{"compound": "Zn2Sr", "space_group": "Imma", "method": "a Pourbaix diagram (r2SCAN, with tabulated energies of ions and oxides)", "maximum percentage of non-O, non-H atoms lost to dissolution or gas evolution over pH 5 to 9 and potentials of 0.6 to 1 V [%]": 100, "volume of solid oxygen-containing products normalised to the starting compound's volume, at its greatest Pourbaix instability between pH 5 and 9 and between 0.6 and 1 V": 0.0, "highest energy above the Pourbaix hull in the window pH 5 to 9, 0.6 V to 1 V [eV per atom]": 4.48, "log₁₀ S_max (solubility S in mol kg⁻¹, pH 5 to 9, E = 0.6 to 1 V)": 0.00}
{"compound": "Ir2Cd2O7 pyrochlore", "method": "a Pourbaix diagram (r2SCAN, with tabulated energies of ions and oxides)", "maximum percentage of non-O, non-H atoms lost to dissolution or gas evolution over pH 5 to 9 and potentials of 0.6 to 1 V [%]": 50, "volume of solid oxygen-containing products normalised to the starting compound's volume, at its greatest Pourbaix instability between pH 5 and 9 and between 0.6 and 1 V": 0.0, "highest energy above the Pourbaix hull in the window pH 5 to 9, 0.6 V to 1 V [eV per atom]": 0.27}
{"compound": "pyrochlore RuPbO3", "method": "a Pourbaix diagram (r2SCAN+rVV10, with tabulated energies of ions and oxides)", "maximum percentage of non-O, non-H atoms lost to dissolution or gas evolution over pH 5 to 9 and potentials of 0.6 to 1 V [%]": 50, "volume of solid oxygen-containing products normalised to the starting compound's volume, at its greatest Pourbaix instability between pH 5 and 9 and between 0.6 and 1 V": 0.5, "highest energy above the Pourbaix hull in the window pH 5 to 9, 0.6 V to 1 V [eV per atom]": 0.14}